First-principles data

Cu1 H2 Rh1 in No. 115
functional: DFT-r2SCAN
heat of formation: 0.0 eV per atom

Ba2 Be3 Cl1 N3 in No. 150
functional: r2SCAN+rVV10
heat of formation: -1.2 eV per atom

ZrPtGe in Pnma
functional: r2SCAN+D4
heat of formation: -1.1 eV per atom

RbBa4B3N6 in Im-3m
functional: DFT-r2SCAN
heat of formation: -1.1 eV per atom

BaPbF6 in Cmme
functional: r2SCAN+rVV10
heat of formation: -3.0 eV per atom

orthorhombic SrNbO3
functional: DFT-r2SCAN
heat of formation: -3.1 eV per atom

chalcopyrite ZnSnP2
functional: DFT-r2SCAN
heat of formation: -0.3 eV per atom
expt.: formation enthalpy = -86.6 kJ/mol

zeta-Nb2O5
functional: DFT-HSE06
heat of formation: -2.7 eV per atom
expt.: Nb2O5 (phase not stated): formation enthalpy = -454 kcal/mol (298 K)

Al1 Y1 Zn1 in No. 189
functional: DFT-PBEsol
heat of formation: -0.4 eV per atom

hexagonal Ag2O in P-3m1
functional: DFT-r2SCAN
heat of formation: -0.1 eV per atom
expt.: Ag2O (Pn-3m): formation enthalpy = -31 kJ/mol (298 K, Kubaschewski thermochemical tables)

Cu9 Ga13 S24 in No. 81
functional: HSE06+D3
heat of formation: -0.7 eV per atom

Cl2 F1 Ge1 Rb1 in No. 8
functional: r2SCAN+rVV10
heat of formation: -1.9 eV per atom

O6 Pb2 Sc1 Ta1 in No. 146
functional: DFT-r2SCAN
heat of formation: -2.6 eV per atom

Hf1 Si1 Te4 in No. 12
functional: r2SCAN+rVV10
heat of formation: -0.5 eV per atom

S2 Ta1 in No. 194
functional: DFT (LDA)
heat of formation: -1.2 eV per atom
expt.: formation enthalpy = -354 kJ/mol (powder, Kubaschewski's thermochemical tables)

Ir1 Pt1 Se4 in No. 10
functional: optB86b-vdW
heat of formation: -0.3 eV per atom

Cd2SiF6 in R3m
functional: DFT-r2SCAN
heat of formation: -2.6 eV per atom

B3 F12 K2 Na1 in No. 19
functional: r2SCAN+rVV10
heat of formation: -3.2 eV per atom

Ag1 F5 Mg1 Pb1 in No. 14
functional: DFT-r2SCAN
heat of formation: -2.7 eV per atom

Ba2 Ca1 I6 in No. 71
functional: r2SCAN+rVV10
heat of formation: -1.9 eV per atom

Br3 O1 W1 in No. 12
functional: r2SCAN+rVV10
heat of formation: -1.1 eV per atom
expt.: Br3 O1 W1 (phase not stated): formation enthalpy = -527 kJ/mol (single crystal)

Zr3C2 in C2/m
functional: DFT-r2SCAN
heat of formation: -0.9 eV per atom

Ga2 Mg1 S4 in No. 166
functional: r2SCAN+rVV10
heat of formation: -1.1 eV per atom

FrRb2SnF7 in P4/mbm
functional: DFT-r2SCAN
heat of formation: -3.0 eV per atom

Cu1 Ga1 Ti1 in No. 194
functional: DFT-r2SCAN
heat of formation: -0.4 eV per atom

NaMn2SbS in P4mm
functional: DFT-r2SCAN
heat of formation: -0.6 eV per atom

As2 Os1 Pd1 Se2 in No. 4
functional: r2SCAN+rVV10
heat of formation: -0.4 eV per atom

Mg3Al2B2 in P-6m2
functional: DFT-r2SCAN
heat of formation: 0.0 eV per atom

Pa2 Sb3 Te1 in No. 99
functional: r2SCAN+rVV10
heat of formation: -0.7 eV per atom

F2 I2 K2 Sn1 in No. 139
functional: optB86b-vdW
heat of formation: -1.9 eV per atom

F6 K1 Rb2 Tb1 in No. 146
functional: DFT-PBEsol
heat of formation: -3.3 eV per atom

Cu1 In2 K1 S4 in No. 119
functional: DFT-r2SCAN
heat of formation: -0.9 eV per atom